First-principles data

Q: What does PET-MAD-S 1.6 (machine-learned potential) give for monoclinic GeSiO4(100) surface (P21, no. 4) (thickness t = 4.4 Å)?
A: The surface energy is 0.56 J/m².

Q: What does PET-OMat-S (machine-learned potential) give for trigonal GaAlAsSb(11-20) surface (P3m1, no. 156) (thickness t = 8.3 Å)?
A: The surface energy is 0.45 J/m².

Task: estimate the PET-OMAD-S (machine-learned potential) result for monoclinic Sc3In3AlGaN8 (Cm, no. 8).
Answer: volume 11.1 Å³ per atom

Task: estimate the PBE+D3(BJ) result for a sheet of Ga6Te5Se (remark: doubtful: it includes the strain energy of another functional's geometry).
Answer: energy of mixing from GaSe and GaTe as such sheets 4.646 meV/atom

Task: estimate the revPBE result for orthorhombic TiTaAl4(010) surface (Amm2, no. 38) (thickness t = 7.8 Å) (remark: doubtful: it includes the strain energy of another functional's geometry).
Answer: surface energy 1.64 J/m²

Q: What does DFT (LDA) give for L10-ordered MnGa(110) surface (thickness t = 11.3 Å)?
A: The net moment is 1.17 μB per atom.

Q: What does AM05 give for tetragonal VMoCo2Si2 (P-4m2, no. 115) (remark: doubtful)?
A: The density of states within about 0.4 eV of the Fermi level is 0.734 states/eV per atom.

Task: estimate the DFT-r2SCAN result for triclinic CoRhAgCu (P1, no. 1) (remark: doubtful: it includes the strain energy of another functional's geometry).
Answer: energy of formation 0.21 eV per atom

Task: estimate the DFT (LDA) result for the neutral indium self-interstitial (In_i) in trigonal ScInGa2Se6 (P-3m1, no. 164) (40-site supercell, all Δμ = 0 relative to the elemental phases) (remark: doubtful: it includes the strain energy of another functional's geometry).
Answer: defect formation energy -1.83 eV

Q: What does DFT-PBE give for monoclinic Ni2GeSi(010) surface (P21/m, no. 11) (thickness t = 5.1 Å)?
A: The density of states within about 0.2 eV of the Fermi level is 0.544 states/eV per atom.

Task: estimate the PET-OMat-S (machine-learned potential) result for the neutral nickel vacancy (V_Ni) in L21 MnNi2In (32-site supercell, all Δμ = 0 relative to the elemental phases).
Answer: defect formation energy 0.54 eV

Q: What does DFT-PBE give for tetragonal LuNi2B2C (lutetium nickel borocarbide) (I4/mmm, no. 139)?
A: The lattice constant a is 3.472 Å and the lattice constant c is 10.57 Å.
In the lab, it shows a = 3.464, c = 10.631 Å (diffraction).

Task: estimate the PBE+rVV10L+U result for ε-titanium monoxide(10-10) surface (thickness t = 11.4 Å).
Answer: work function 3.88 eV
As measured, TiO (phase not stated) has a work function of 4.7 eV (photoemission spectroscopy).

Task: estimate the PET-OMat-S (machine-learned potential) result for Hf4NbC5 (I4/mmm).
Answer: volume 12.3 Å³ per atom

Task: estimate the DFT-r2SCAN result for rhombohedral SnBiSbTe4 (R3m, no. 160).
Answer: mean electron mass 0.15 electron masses

Q: What does r2SCAN+rVV10 give for monoclinic ZrSeS2 (Pm, no. 6)?
A: The hole mass (harmonic mean over directions) is 0.608 m_e.

Q: What does HSE06@PBE give for hexagonal gallium phosphide(11-20) surface (thickness t = 7.7 Å)?
A: The ionization potential is 5.97 eV.
When GaP (F-43m) is measured, the ionisation energy is 5.86 eV.

Q: What does DFT-HSE06 give for a gallium dopant on a tin site (Ga_Sn) in trigonal ZrSnS2Se2 (P3m1, no. 156) (1 of 4 replaced)?
A: The theoretical widest gap near the Fermi level is 0.959 eV and the theoretical gap between filled and empty levels is 0.000 eV.

Q: What does DFT (LDA) give for Se substituting for B in HfTiBN (R3m) (14.3% Se)?
A: The density of states within about 0.4 eV of the Fermi level is 0.270 states/eV per atom.

Q: What does DFT-PBEsol give for cubic CoCuAl (F-43m, no. 216)?
A: The bulk modulus is 135 GPa.

Task: estimate the DFT-PBE result for monoclinic HfZrH4(010) surface (C2/m, no. 12) (thickness t = 7.0 Å).
Answer: density of states within about 0.2 eV of the Fermi level 0.365 states/eV per atom

Q: What does PET-OMat-S (machine-learned potential) give for monoclinic MnVSi2 (P21, no. 4)?
A: The energy of formation is -0.44 eV per atom.

Task: estimate the DFT-r2SCAN result for the neutral oxygen vacancy (V_O) (next to 1 Ti and 1 Zr) in orthorhombic Pb2ZrTiO6 (PZT 50/50) (Pmm2, no. 25) (30-site supercell, all Δμ = 0 relative to the elemental phases) (remark: doubtful: it includes the strain energy of another functional's geometry).
Answer: defect formation energy 5.48 eV

Q: What does DFT-PBE give for a sheet of BaSrF2I2 (remark: doubtful: the cell and its end members may not have kept one structure)?
A: The energy of mixing from SrFI and BaFI as such sheets is 9.599 meV/atom.